DFT results

AM05 run on calcite-type VBO3 [R-3c, No. 167] finished: net spin moment = 0.4 μB per atom; vs lab value: saturation moment per atom = 0.362 μB (single crystal, static magnetisation)
PBEsol run on AlAuSe2 [P3m1, No. 156] finished: density = 6.421 g/cm3, mean NN distance = 2.437 Å, a-axis lattice constant = 4.127 Å, Al-site bond length averaged over the 4 nearest neighbours = 2.507 Å
PBEsol run on calcite-type GaBO3 [R-3c], +2% biaxial strain in the (0001) plane finished: a-axis lattice constant = 4.682 Å, cell parameter along the c axis = 13.96 Å, density = 4.833 g/cm3, mean NN distance = 1.517 Å, shortest O–X distance (X in the first shell) = 1.391 Å, maximum first-shell bond length around oxygen = 1.391 Å; vs lab value: unstrained GaBO3 (R-3c): a = 4.566, c = 14.176 Å (single crystal, 100 K, single-crystal X-ray diffraction)
PBEsol run on GaIn3Sc2N6 [Cm, No. 8], (001) biaxial strain, ε∥ = +2.4%, ε⊥ = 0 finished: hole conductivity effective mass (directional harmonic mean) = 0.686 m₀, average in-plane stress (tensile positive) = 9.511 GPa
PBEsol run on MnRb2Te2 [Ibam, No. 72], under 2 GPa finished: a-axis lattice constant = 7.306 Å, lattice parameter b = 14.11 Å, cell parameter along the c axis = 6.800 Å, density = 4.558 g/cm3, mean NN distance = 3.016 Å, shortest Te–X distance (X in the first shell) = 2.685 Å; vs lab value: MnRb2Te2 (Ibam): a = 7.667, b = 14.571, c = 6.996 Å (diffraction, on the paper's own axes)
PBEsol+U run on CdZn2Mg3S3Se3 [P31m, No. 157] finished: electron effective mass = 0.16 m₀
r2SCAN run on PbSi11 [Cm, No. 8] (remark: doubtful: it includes the strain energy of another functional's geometry) finished: E_form = 0.1 eV atom⁻¹
r2SCAN+rVV10 run on ordered RuSn0.25Si0.75 [R3, No. 146] finished: volume = 14 Å³ per atom
r2SCAN run on ordered Zr0.5Ti0.5N [P4/mmm, No. 123], (100) biaxial strain, ε∥ = +2.25%, ε⊥ = 0 finished: DOS near EF (about ±0.2 eV) = 0.443 states/eV per atom, average vF = 6.955 10⁵ m/s, total energy per atom referenced to zero strain = 21.40 meV/atom, average in-plane stress (tensile positive) = 13.24 GPa
PBE run on defect chalcopyrite In2CdTe4 finished: calculated Eg = 0.9 eV; vs lab value: band gap = 1.15 eV (indirect)
PET-MAD-S 1.6+D3(BJ) (machine-learned potential) run on VTaO5 [I4mm, No. 107] finished: volume = 17 Å³ per atom; vs lab value: VTaO5 (Pnma): volume = 16.19 Å³/atom (diffraction)
r2SCAN run on Nb2TaN3 [P-6m2, No. 187] finished: volume = 11 Å³ per atom
PBE run on TaZr [P-3m1, No. 164] (remark: doubtful: it includes the strain energy of another functional's geometry) finished: E_form = 0.3 eV atom⁻¹
PBE run on InAgO2 [R3m, No. 160] finished: E_form = -0.9 eV atom⁻¹
PBEsol run on chalcopyrite AgGaSe2 [I-42d], -1.2% biaxial strain in the (001) plane finished: lowest optical phonon frequency at Γ (imaginary shown as negative) = 24.51 cm^-1
PBE run on MnNaO2 [P-1, No. 2] finished: maximum first-shell bond length around oxygen = 1.926 Å
r2SCAN run on Mn3Rb2CsF9 [P6_3/mmc, No. 194] finished: net spin moment = 0.0 μB per atom
PBEsol run on ordered K0.25Cs0.75Br0.25I0.25Cl0.5 [P4/mmm, No. 123] finished: electron effective mass = 0.40 m₀
HSE06 run on ordered InSe0.125S0.125Te0.75 [Cmm2, No. 35], uniaxial [010] strain of +3% finished: calculated Eg = 0.4 eV
PBEsol run on ordered In0.5Ga0.5N [P6_3mc, No. 186], under 2 GPa finished: volume = 12 Å³ per atom
SevenNet-0 (machine-learned potential) run on SrMgCl4 [Cmc21] finished: lowest optical phonon frequency at Γ (imaginary shown as negative) = 37.45 cm^-1
GFN1-xTB (tight binding) run on GeSi2 [P3m1], -1.6% biaxial strain in the (11-20) plane finished: volume = 22 Å³ per atom
PW91 run on GaSb [F-43m, No. 216], lattice parameters set to InSb values finished: bulk modulus B0 = 15 GPa; vs lab value: unstrained GaSb (zincblende, F-43m): bulk modulus = 56 GPa
SCAN run on PbZrSrBaO6 [Pmmm, No. 47] (remark: doubtful: it includes the strain energy of another functional's geometry) finished: E_form = -2.8 eV atom⁻¹